First-principles data

In7GaP7As (#6), Si-for-P substitution (SiP) (site 5 of 7), 1 out of 14 | HSE06 | calculated max. energy gap near EF: 0.854 eV | calculated energy gap between occupied and unoccupied states: 0.000 eV
Mg2Cd3STe4 (#8), Al-for-Cd substitution (AlCd) (site 1 of 3), 1 out of 9 | r2SCAN+rVV10 | calculated max. energy gap near EF: 1.677 eV | calculated energy gap between occupied and unoccupied states: 0.000 eV
Ba2RuInO6 (#225) | r2SCAN (remark: not the ground state) | calculated max. energy gap near EF: 1.103 eV | calculated energy gap between occupied and unoccupied states: 1.103 eV
Pb2CdSe2Te (#164), neutral interstitial H (H(i)), cell size N_atoms = 24 | HSE06 | calculated max. energy gap near EF: 0.524 eV | calculated energy gap between occupied and unoccupied states: 0.000 eV
Cd2SeTe (#26), Sb-for-Se substitution (SbSe), 1 out of 8 | HSE06 (remark: doubtful) | calculated max. energy gap near EF: 0.531 eV
BaCuAs (#198), La-for-Ba substitution (LaBa), 1 out of 16 | HSE06 | calculated max. energy gap near EF: 1.093 eV | calculated energy gap between occupied and unoccupied states: 0.000 eV
actinium oxide (Ac2O3) (#164), neutral missing Ac atom (VAc), cell size N_atoms = 30 | r2SCAN+D3(BJ) | calculated max. energy gap near EF: 4.045 eV | calculated energy gap between occupied and unoccupied states: 0.000 eV
CsAuSe2S (#15) | HSE06 | calculated max. energy gap near EF: 2.548 eV | calculated energy gap between occupied and unoccupied states: 2.548 eV
Cs2MnCl6 (#225), neutral missing Cl atom (VCl), cell size N_atoms = 36 | vdW-DF-cx (remark: doubtful) | calculated max. energy gap near EF: 0.712 eV
MgZnSe2 (#31), Al-for-Zn substitution (AlZn), Al doping level: 6.25% | TASK | calculated max. energy gap near EF: 3.646 eV | calculated energy gap between occupied and unoccupied states: 0.000 eV
In5GaP5As (Pmm2) | r2SCAN | calculated max. energy gap near EF: 0.896 eV | calculated energy gap between occupied and unoccupied states: 0.896 eV
SiO2 (C2/m) | r2SCAN | calculated max. energy gap near EF: 6.320 eV | calculated energy gap between occupied and unoccupied states: 6.320 eV; vs measured: SiO2 (quartz, P3121): band gap 9.0 eV (approximate)
CaPdO3 (#63) | DD-r2SCANH | calculated max. energy gap near EF: 2.273 eV | calculated energy gap between occupied and unoccupied states: 2.273 eV
Cu2GaAlO4 (Imm2) | DD-r2SCANH | calculated max. energy gap near EF: 3.428 eV | calculated energy gap between occupied and unoccupied states: 3.428 eV; vs measured: CuAl0.5Ga0.5O2 (alloy, R-3m): band gap 2.84 eV (optical absorption)
MgZnO2 (#26), P-for-O substitution (PO) (next to 3 Mg and 1 Zn), 1 out of 16 | PBEsol (remark: doubtful) | calculated max. energy gap near EF: 0.337 eV; vs measured: Mg0.5Zn0.5O (alloy): band gap 4.5 eV (film)
Y2ScAlN4 (#82) | PBEsol0 | calculated max. energy gap near EF: 3.989 eV | calculated energy gap between occupied and unoccupied states: 3.989 eV